DFT results

crystal, symmetry, system, experimental value, theory, remark, cell volume per atom [Å3/atom]
orthorhombic CdZn2S2Se, "C222, No. 21", -, -, Stillinger-Weber (force field), doubtful: it relaxed to a cell whose proportions differ from the given one's by over 8%, 21.3
CdAl4As4S, R3m, +0.75% biaxial strain in the (0001) plane, -, PET-MAD-S 1.6 (machine-learned potential), -, 23.6
hexagonal Zr4AlC2P, "P-6m2, No. 187", -, -, DFT-LDA, -, 15.8
hexagonal AuCu6Ge, "P-6m2, No. 187", -, -, DFT-LDA, -, 12.2
Ga5NAs4, I-4, -, -, GFN1-xTB (tight binding), -, 21.2
Cd5Se2Te3, R3m, -, -, PET-OMAD-S+D3(BJ) (machine-learned potential), -, 30.6
cubic LuCu4Au, "F-43m, No. 216", -, -, DFT (PBEsol), -, 14.0
trigonal Cd3Mg3S5Te, "P3m1, No. 156", -, -, BEEF-vdW, -, 26.4
tetragonal Co2HfSi2, "I4/mmm, No. 139", -, -, MACE-MPA-0 (machine-learned potential), -, 13.5
Ga5N3As2, R3m, at 7.5 GPa, -, hybrid DFT (HSE06), -, 14.6
tetragonal MgScNO, "P4/mmm, No. 123", +1.2% [001] uniaxial strain, -, PET-MAD-S 1.6 (machine-learned potential), -, 10.6
Ti2Rh4SiGe, Cmmm, +0.75% biaxial strain in the (001) plane, -, PET-OMat-S (machine-learned potential), -, 14.3
orthorhombic LaNi4Al, "Cmmm, No. 65", -, -, DFT (PBEsol), -, 14.4
tetragonal Ti2TaVGe2, "P-4m2, No. 115", -, -, PET-MAD-S 1.6 (machine-learned potential), -, 16.0
ZrHfNbN3, P3m1, -1.5% biaxial strain in the (0001) plane, -, PET-OMat-S (machine-learned potential), -, 11.5
monoclinic Ta2NbRu6Pt3, "C2/m, No. 12", at 8 GPa, -, SevenNet-0 (machine-learned potential), -, 14.8
wurtzite ZnTe, P63mc, at 2 GPa, ZnTe (P63mc) at ambient pressure: volume 27.59 Å³/atom (diffraction), DFT-LDA, -, 25.8
LiAg, R-3m, -, LiAg (Pm-3m): volume 15.90 Å³/atom (diffraction), DFT-LDA, -, 15.1
cubic MgTiAuAg, "F-43m, No. 216", -, -, r2SCAN+SOC, -, 17.1
Pd3In, P63/mmc, -, -, r2SCAN+rVV10, -, 15.8
tetragonal HfGeSe4, "I41/a, No. 88", +2.4% [100] uniaxial strain, -, HSE12s, -, 22.7
orthorhombic PNSe, "I212121, No. 24", -, -, MACE-MPA-0 (machine-learned potential), -, 20.1
CdInAlO4, Imma, -, -, PET-MAD-S 1.6 (machine-learned potential), -, 12.0
orthorhombic La4SeS3F4, "Fmm2, No. 42", -, -, DFT (r2SCAN), -, 20.3